DFT results

WTaN<sub>2</sub>(100) surface (space group Imm2, #44) (d<sub>slab</sub> = 4.4 Å) was studied in DFT (PBE), where its surface energy equals 2.5 J m-2.

Experiment gives bulk Ag3PS4 (Pmn21) a band gap of 2.43 eV (powder, diffuse reflectance). Within HSE06@PBE, the (100) surface of Ag3PS4 (space group Pmn21) (11.3 Å film) is found to have a theoretical electronic band gap of 2.9 eV.

Within DFT (PBEsol), L10 NiCo is found to have a lattice parameter a of 2.427 angstrom, a c-axis length of 3.531 angstrom, a density of 9.393 g cm⁻³, a mean nearest-neighbor separation of 2.427 angstrom and a minimum nearest-neighbour distance of 2.427 angstrom.

Mg<sub>3</sub>Ag(0001) surface (space group P6<sub>3</sub>/mmc, #194) (d<sub>slab</sub> = 12.2 Å) was studied in DFT (PBEsol), where its work function φ equals 4.0 eV.

A (0001) film of Ag (about 7 Å thick, with Au for the outermost Ag) was studied in PBE+D4, where its D(E) averaged from about 0.2 eV below to about 0.2 eV above E<sub>F</sub> equals 0.304 states/eV per atom.

Within DFT-LDA, Al<sub>6</sub>CuIrMo(100) surface (space group I4mm, #107) (d<sub>slab</sub> = 6.0 Å) is found to have a surface energy of 1.6 J m-2.

When Si0.5Ge0.5 (alloy, amorphous) is measured, the optical gap is 1.43 eV (film, hydrogenated a-Si,Ge:H, about 50 at.% Ge, magnetron sputtered, Tauc plot). SiGe (space group P63/mmc) was studied in DFT (PBEsol), where its theoretical widest DOS gap near the Fermi level E<sub>F</sub> equals 0.306 eV and its theoretical energy of the lowest unoccupied state relative to the highest occupied state equals 0.306 eV.

When NiTe2 (P-3m1) is measured, the formation enthalpy is -21 kcal/mol (298 K). Within PET-OMat-S (machine-learned potential), 1T-NiTe<sub>2</sub> is found to have a ΔE<sub>f</sub> of -0.2 eV/atom.

Within PBE+D3, AlGaInP<sub>3</sub> (space group C2, #5) is found to have a theoretical widest DOS gap near the Fermi level E<sub>F</sub> of 1.627 eV and a theoretical energy of the lowest unoccupied state relative to the highest occupied state of 1.627 eV.

Neutral antisite Ga on the Al sublattice (Ga<sub>Al</sub>) (site 1 of 2) in GaAl<sub>5</sub>N<sub>6</sub> (space group P31m, #157) (36-atom supercell) was studied in vdW-DF-cx, where its theoretical widest DOS gap near the Fermi level E<sub>F</sub> equals 3.803 eV and its theoretical energy of the lowest unoccupied state relative to the highest occupied state equals 3.803 eV.

Within HSE06@PBE, Al<sub>3</sub>Ga<sub>2</sub>P<sub>3</sub>As<sub>2</sub>(010) surface (space group Cm, #8) (d<sub>slab</sub> = 7.8 Å) is found to have a theoretical electronic band gap of 1.9 eV.

A neutral Ti-site vacancy (V<sub>Ti</sub>) in Ti<sub>2</sub>PbBaO<sub>6</sub> (space group P4mm, #99) (30-atom supercell) was studied in HSE06 hybrid DFT, where its theoretical energy of the lowest unoccupied state relative to the highest occupied state equals 1.397 eV.

Within HSE06@PBE, ZrGeO<sub>4</sub>(001) surface (space group I4<sub>1</sub>/a, #88) (d<sub>slab</sub> = 7.9 Å) is found to have an IP of 8.8 eV.

Within HSE06 hybrid DFT, ordered LiCl<sub>0.6</sub>Br<sub>0.4</sub> (space group R-3m, #166) is found to have a theoretical electronic band gap of 6.7 eV.

Within r2SCAN0, a two-dimensional (2D) nanosheet of WZnO<sub>4</sub> (space group C2/c, #15) (3-layer slab) is found to have a theoretical electronic band gap of 5.7 eV.

A W-for-Nb substitution (W<sub>Nb</sub>) in orthorhombic NbKO<sub>3</sub> (16.7% W doping, -1% biaxial strain in the (100) plane) was studied in DFT (PBE), where its theoretical widest DOS gap near the Fermi level E<sub>F</sub> equals 1.473 eV and its theoretical energy of the lowest unoccupied state relative to the highest occupied state equals 0.000 eV.